Calculated properties

Task: estimate the DFT (PBEsol) result for MoAgGa2 (P4/mmm).
Answer: ρ(300 K) 20 μΩ cm

Task: estimate the rev-vdW-DF2 result for intermetallic Ti2TaRh (P4/mmm, #123).
Answer: atomic volume 16 Å3/atom

Q: What does hybrid DFT (HSE06) give for the hafnium tantalum carbide Hf3TaC4 (I4/mmm, #139)?
A: The electronic DOS in a window of about ±0.2 eV centered on the Fermi energy is 0.151 states/eV per atom.

Task: estimate the DFT (r2SCAN) result for Zn4S3Se (R3m).
Answer: atomic volume 20 Å3/atom

Q: What does DFT (PBEsol) give for LaCo2In2B (P4/mmm)?
A: The electronic DOS in a window of about ±0.2 eV centered on the Fermi energy is 0.591 states/eV per atom, the spin polarisation in the vicinity of the Fermi level is 23.08 % and the maximum site-projected spin moment is 0.660 Bohr magnetons.

Q: What does DFT-LDA give for Ca2BiBr (R-3m)?
A: The lowest optical phonon frequency at Γ (imaginary shown as negative) is 52.20 1/cm.

Q: What does SCAN+rVV10 give for potassium aluminate (KAlO2) (P63/mmc, #194)?
A: The atomic volume is 11 Å3/atom.
As measured, KAlO2 (Pbca) has a volume of 14.35 Å³/atom (diffraction).

Q: What does r²SCAN+D3(BJ)-ATM give for Li2IBr (I-42d)?
A: The electron effective mass m* is 0.38 m_0.

Q: What does rVV10 give for the tin molybdenum telluride SnMoTe4 (Pmmn, #59)?
A: The heat of formation is 0.0 eV per atom.

Task: estimate the PET-MAD-S 1.6 (machine-learned potential) result for BaSe (R3m).
Answer: average lattice thermal conductivity at room temperature 3.057 W m-1 K-1, in-plane (⊥ c) lattice thermal conductivity at room temperature 3.034 W m-1 K-1, phonon thermal conductivity along the c-axis at room temperature 3.102 W m-1 K-1 and average κ_L at room temperature (isotopically pure) 3.093 W m-1 K-1

Task: estimate the DFT (r2SCAN) result for Ga2ZnSeSTe2 (P1, #1).
Answer: atomic volume 27 Å3/atom

Q: What does PBEsol+DMFT give for the tungsten tantalum vanadium carbide WTa2VC3 (R3m, #160)?
A: The largest lasting magnetic moment of any d shell in the paramagnetic regime is 0.112 Bohr magnetons, the largest instantaneous d-electron local moment is 1.794 Bohr magnetons and the mass enhancement m*/m is 1.074.